Computed values

HfTa3Si4 in Pmmm by DFT-PBEsol → density of states within about 0.2 eV of the Fermi level 0.419 states/eV per atom
NaLaZr2O6 in Pmma, +1.2% biaxial strain in the (010) plane by DFT-r2SCAN → volume 13.7 Å³/atom
LiScN2F2 in P21/c by PET-MAD-S 1.6 (machine-learned potential) (remark: without LO-TO splitting) → highest zone-center phonon frequency 1584 cm-1
MgCl2 in P42/mnm by WC → hole mass (harmonic mean over directions) 1.459 m_e
ordered PbS0.5Se0.5 in R-3m by DFT-r2SCAN → density 7.780 g/cm³, mean distance to the nearest neighbour 3.020 Å, lattice constant a 4.297 Å, lattice constant c 21.04 Å, shortest distance from Pb to another atom 3.001 Å
Li2MnO2F in Cc by HSEsol → net magnetic moment 0.67 μB/atom
TaReS4 in P-6m2 by rev-vdW-DF2 → volume 18.5 Å³/atom
GeBi2Se2Te2 in Imm2 by optB88-vdW → formation energy -0.15 eV/atom
Hg4S2SeTe in Pmmm by DFT-PBEsol (remark: doubtful) → volume 22.9 Å³/atom
rock-salt NaF in Fm-3m, +1.5% shear strain between [001] and [110] by revPBE → computed smallest direct gap 6.296 eV; vs measured: unstrained NaF (Fm-3m): band gap 11.5 eV
rock-salt ZnTe in Fm-3m by DFT (LDA) → density 7.255 g/cm³, mean distance to the nearest neighbour 2.806 Å, lattice constant a 5.611 Å, mean distance from the Zn site to its 6 nearest neighbours 2.806 Å; vs measured: ZnTe (F-43m): density 5.636 g/cm³ (300 K)
stannite Ag2ZnSnS4, -1.5% biaxial strain in the (110) plane by DFT-PBEsol → lattice constant a 5.477 Å, lattice constant c 11.70 Å, density 4.999 g/cm³, mean distance to the nearest neighbour 2.377 Å, shortest distance from Zn to its first shell of neighbours 2.323 Å, longest distance from Zn to its first shell of neighbours 2.343 Å; vs measured: unstrained Ag2ZnSnS4 (pirquitasite, I-4): density 4.822 g/cm³ (calculated from X-ray cell, X-ray diffraction); unstrained Ag2ZnSnS4 (pirquitasite, stannite type, I-42m): a = 5.786, c = 10.829 Å